Simulation summary

1. 4H-silicon carbide, (10-10) face, hydrogen-terminated film, 10.7 Å thick: PBEsol+D3(BJ) ionization potential (IP) 4.86 eV
2. hydrophilite (calcium chloride), (010) face, 19.2-Å-thick slab: HSE06@PBE ionization potential (IP) 8.81 eV
3. trigonal MoSSe (space group P-3m1, trigonal), atomically thin sheet, 3 layers thick: SCAN (remark: doubtful) ionization potential (IP) 4.76 eV
4. rhombohedral GaAlO₃ (space group R3c, rhombohedral), (11-20) face, 9.8-Å-thick slab: PBE+D3 ionization potential (IP) 7.02 eV
5. trigonal HfSSe (space group P3m1, trigonal), atomically thin sheet, 1L nanosheet: PBE0@PBE ionization potential (IP) 6.55 eV
6. tetragonal ordered Ge₀.₅Si₀.₅O₂ (space group I4₁md, tetragonal), (110) face, 6.5-Å-thick slab: PBE0 ionization potential (IP) 10.14 eV
7. monoclinic Pt₃S₂Se₄ (space group C2/m, monoclinic), atomically thin sheet, 1L nanosheet: PBE0 ionization potential (IP) 6.70 eV
8. monoclinic LiAg₃Br₄ (space group C2/m, monoclinic), (010) face, 8.2-Å-thick slab: GGA-PBE ionization potential (IP) 6.00 eV
9. chalcopyrite copper aluminum diselenide, (110) face, 5.9-Å-thick slab: GGA-PBEsol ionization potential (IP) 5.50 eV
10. cubic PtS₂ (platinum disulfide) (space group Pa-3, cubic), (001) face, 8.7-Å-thick slab: GGA-PBE (remark: doubtful: the cells may differ in a second way, such as a distortion that only some of them made, so their differences needn't come from the stated change) ionization potential (IP) 5.27 eV
11. cubic Ba₂CaMoO₆ (space group Fm-3m, cubic), (110) face, 12.0-Å-thick slab: r²SCAN ionization potential (IP) 5.14 eV
12. zinc blende Si₀.₅Ge₀.₅ (space group F-43m, cubic), (110) face, hydrogen-terminated film, 15.8 Å thick: PBE0@PBE ionization potential (IP) 5.17 eV
13. GaAl3O6 (space group R-3), (11-20) surface, 4.8 Å film: GGA-PBEsol ionization potential (IP) 6.91 eV
14. In5P3Sb2 (space group I-4m2), (100) surface, 6.5 Å film: PBE+D3 ionization potential (IP) 4.50 eV
15. wurtzite aluminum arsenide, (11-20) face, 16.0-Å-thick slab: PBE0@PBE ionization potential (IP) 6.09 eV; vs experimental value: AlAs (F-43m): ionisation energy 6 eV
16. La4N2S3 (space group Pnnm), (100) surface, 13.6 Å film: r²SCAN+D3(BJ) ionization potential (IP) 3.02 eV
17. Janus SnSSe (space group P3m1, trigonal), atomically thin sheet, 4 layers thick: HSE06@PBE (remark: doubtful) ionization potential (IP) 6.83 eV
18. hexagonal NaAuSe (space group P6₃/mmc, hexagonal), (11-20) face, 8.8-Å-thick slab: revPBE+D3 ionization potential (IP) 4.90 eV
19. 4H-tin disulfide, atomically thin sheet, 1L nanosheet: PBEsol+D3(BJ) ionization potential (IP) 6.65 eV; vs experimental value: SnS2 (P-3m1): ionisation energy 6.44 eV (single crystal, 300 K, slight surface contamination, possible band bending, XPS)
20. orthorhombic LiP₅ (space group Pna2₁, orthorhombic), (100) face, 15.8-Å-thick slab: HSE (remark: doubtful: the cells may differ in a second way, such as a distortion that only some of them made, so their differences needn't come from the stated change) ionization potential (IP) 4.92 eV
21. Ga3TeSeS, sheet: LDA ionization potential (IP) 5.73 eV
22. trigonal Al₅GaAs₆ (space group P31m, trigonal), (10-10) face, 6.1-Å-thick slab: GGA-PBE ionization potential (IP) 5.42 eV
23. rhombohedral ordered AlP₀.₅As₀.₅ (space group R3m, rhombohedral), (11-20) face, 9.9-Å-thick slab: WC ionization potential (IP) 5.60 eV
24. trigonal CdHgSSe (space group P3m1, trigonal), (11-20) face, 6.5-Å-thick slab: GGA-PBE ionization potential (IP) 5.84 eV
25. trigonal CdZnSeTe (space group P3m1, trigonal), (11-20) face, 4.3-Å-thick slab: HSE06@PBE ionization potential (IP) 6.30 eV
26. orthorhombic Ta₂O₅ (tantalum pentoxide) (space group Cmmm, orthorhombic), (010) face, 13.1-Å-thick slab: r²SCAN ionization potential (IP) 5.90 eV
27. H2NiO2 (space group P-3m1), sheet, 1 layer: LDA+U ionization potential (IP) 3.40 eV
28. Hf₄PtS₈Se₂, atomically thin sheet: GGA-PBEsol ionization potential (IP) 5.96 eV
29. rhombohedral PbCdSSe (space group R3m, rhombohedral), (11-20) face, 6.3-Å-thick slab: GGA-PBEsol ionization potential (IP) 5.41 eV
30. monoclinic In₂SSe₂ (space group Cm, monoclinic), atomically thin sheet, 2 layers thick: PBE+D3(BJ) (remark: doubtful) ionization potential (IP) 6.23 eV
31. cubic Cu₂O (cuprous oxide) (space group Pn-3m, cubic), (111) face, 9.7-Å-thick slab: HSE ionization potential (IP) 5.67 eV; vs experimental value: ionisation energy 5.78 eV ((111) face, 90 K, 6 eV laser photoemission)
32. monoclinic V₂MoO₈ (space group Cm, monoclinic), atomically thin sheet, 1L nanosheet: r²SCAN+rVV10 (remark: doubtful) ionization potential (IP) 8.73 eV